Benchmark for NbSbO4 (Pna21)

Volume
- calculated, RPBE: 14.93 Å³/atom
- calculated, MACE-MPA-0 (machine-learned potential): 14.55 Å³/atom
- calculated, HSE06: 13.73 Å³/atom
- calculated, r2SCAN+D4: 13.44 Å³/atom
- calculated, r2SCAN: 13.62 Å³/atom
- calculated, PBEsol: 13.44 Å³/atom
- calculated, PBE: 14.26 Å³/atom
- calculated, r2SCAN0: 13.39 Å³/atom
- calculated, HSE06+D3: 13.09 Å³/atom
- calculated, PBE0: 13.71 Å³/atom
- calculated, LDA: 12.98 Å³/atom
- calculated, BLYP: 14.92 Å³/atom
- calculated, revPBE: 14.75 Å³/atom
- calculated, PBE+D3: 13.62 Å³/atom
- expt.: 13.47 Å³/atom (diffraction)

Density
- calculated, PBEsol: 5.74 g/cm³
- calculated, r2SCAN+rVV10: 5.77 g/cm³
- calculated, r2SCAN: 5.66 g/cm³
- calculated, r2SCANh: 5.7 g/cm³
- calculated, HSE06: 5.61 g/cm³
- expt.: 5.68 g/cm³ (stibiocolumbite, calculated from unit cell, X-ray)
- expt.: 5.728 g/cm³ (stibiocolumbite, calculated from X-ray cell)

Band gap
- calculated, PBE0: 4.46 eV
- calculated, BLYP: 2.61 eV
- calculated, r2SCAN, corrected for spin-orbit coupling: 2.97 eV
- calculated, HSE06: 3.72 eV
- calculated, PBE: 2.60 eV
- calculated, r2SCAN+rVV10: 2.91 eV
- calculated, HSE06, corrected for spin-orbit coupling: 3.69 eV
- calculated, B3LYP: 4.07 eV
- calculated, PBE+D3: 2.70 eV
- calculated, revPBE+D3: 2.70 eV
- calculated, PBEsol: 2.61 eV
- calculated, r2SCAN: 2.99 eV
- calculated, GW (G0W0 from r2SCAN): 4.15 eV
- calculated, LDA: 2.57 eV
- expt.: 3.1 eV (powder, diffuse reflectance)

Polarization
- calculated, r2SCAN: 36.9 μC/cm²
- expt.: 15 μC/cm² (spontaneous polarisation, orthorhombic, 293 K)